Computed values

RPBE run on KGaSe₂ (space group I-42d, No. 122) finished: cell volume per atom = 32.3 Å³ per atom
DFT-PBEsol run on HfZrO4 (space group Pmmn) finished: cell volume per atom = 11.0 Å³ per atom
DFT (LDA) run on VZr₂Se₆ (space group P-3m1, No. 164) finished: cell volume per atom = 21.7 Å³ per atom
EAM (force field) run on L10 NiFe (space group P4/mmm, No. 123), under 10 GPa pressure finished: cell volume per atom = 10.0 Å³ per atom [measured: NiFe (P4/mmm) at ambient pressure: volume 11.49 Å³/atom (diffraction)]
PBE+D3(BJ) run on Mg₃Al₂N₄ (space group C2/c, No. 15), uniaxially strained by -1.5% along [001] finished: cell volume per atom = 10.6 Å³ per atom
GFN1-xTB (tight binding) run on TiPt₃S₆Se₂ (space group P3m1, No. 156), (0001) plane strained biaxially by +2.4% finished: cell volume per atom = 17.5 Å³ per atom
r2SCAN+rVV10 run on WSnS₄ (space group P-6m2, No. 187) finished: cell volume per atom = 20.1 Å³ per atom
DFT (LDA) run on TaZrS₄ (space group P-6m2, No. 187) finished: cell volume per atom = 19.4 Å³ per atom